{"compound": "trigonal Tl2InBr2Cl", "space_group": "P-3m1", "method": "r2SCAN+rVV10", "volume [A^3/atom]": 29}
{"compound": "SiS2", "space_group": "Pna21", "method": "r2SCAN meta-GGA", "volume [A^3/atom]": 22, "lab value": "SiS2 (I-42d): volume 21.34 Å³/atom (diffraction)"}
{"compound": "tetragonal thallium bismuth fluoride TlBiF4", "space_group": "P4/mmm", "method": "r2SCAN meta-GGA", "volume [A^3/atom]": 18}
{"compound": "4H-stannic selenide", "method": "r2SCAN+rVV10", "net magnetization [μB per atom]": 0.0}